Compound & Symmetry & System & measured & Method & Result \\
\hline
La$_{2}$Pb$_{5}$Sn$_{3}$ & P4/mmm, tetragonal & - & - & DFT-r2SCAN & shear elastic modulus 17 GPa; Young's modulus (Y) 45 GPa \\
AlOsNF6 & C2/m & - & - & r2SCAN+rVV10 & theoretical density 4.32 g/cc; energy above the convex hull of competing phases 210 meV atom⁻¹; cohesive energy E$_{c}$ 4.78 eV/atom \\
HfGeO4 & P1 & - & HfGeO4 (I41/a): volume = 10.34 Å³/atom (diffraction) & DFT-r2SCAN & volume per atom 10.4 A^3/atom \\
Ag7CmTiV7O8F32 & P1 & - & - & DFT-r2SCAN & volume per atom 13.0 A^3/atom \\
Ca$_{3}$PN & Pnma, orthorhombic & (100) face & - & DFT-r2SCAN & specific surface energy 0.88 J m-2 \\
magnesium orthosilicate (Mg$_{2}$SiO$_{4}$) & Fd$\bar{3}$m, cubic & - & Mg2SiO4 (forsterite, Pnma): band gap = 8.7 eV (300 K, normal-incidence specular reflectance) & DFT-r2SCAN & calculated E$_{g}$^dir 5.96 eV \\
Mg2InPSe2 & Imm2 & - & - & DFT-HSE06 & calculated E$_{gap}$ 2.65 eV \\
gamma-dicalcium silicate & Pnma, orthorhombic & site: Ca1 & - & r2SCAN+U ΔSCF, scaled to measurement & estimated energy of the first Ce³⁺ 4f–5d absorption band 2.63 eV \\
Sn$_{13}$Ge$_{4}$ & Fd$\bar{3}$m, cubic & - & - & DFT-r2SCAN & formation energy from the elements 0.06 eV/atom \\
Nb$_{3}$Co$_{2}$Au$_{3}$ & P2/m, monoclinic & - & - & DFT-r2SCAN & calculated E$_{gap}$ 0.00 eV \\
TiAu$_{12}$ & Im$\bar{3}$, cubic & (110) face & - & DFT-r2SCAN & work function 4.73 eV \\
Ru3IrZnGa3 & R-3m & - & - & DFT-r2SCAN & magnetization M 0.15 μB/atom \\
Sr$_{2}$PN$_{3}$ & Cmce, orthorhombic & - & - & r2SCAN+rVV10 & theoretical density 4.81 g/cc; energy above the convex hull of competing phases -181 meV atom⁻¹; cohesive energy E$_{c}$ 4.92 eV/atom \\
InSbO$_{3}$ & Pnma, orthorhombic & - & - & HSE06+D3 & calculated E$_{g}$^dir 3.36 eV; calculated band gap with SOC 3.26 eV; theoretical density 6.86 g/cc; energy above the convex hull of competing phases 97 meV atom⁻¹ \\
Ti3GeSi2 & Pnma & (230) surface, slab: large & - & BEEF-vdW, on RPBE's structures & BEEF-vdW hydrogen adsorption energy E$_{ads}$ -0.14 eV; BEEF-vdW nitrogen adsorption energy E$_{ads}$ -1.11 eV; ΔE_H* − ΔE_N* from BEEF-vdW 0.96 eV \\
HfTi$_{4}$C$_{4}$As & P$\bar{6}$m2, hexagonal & rich: C & - & DFT-r2SCAN & surface energy of the most stable facet and termination in the C-rich limit 0.58 J m-2; work function of the most stable termination of the lowest-energy surface in the C-rich limit 5.47 eV \\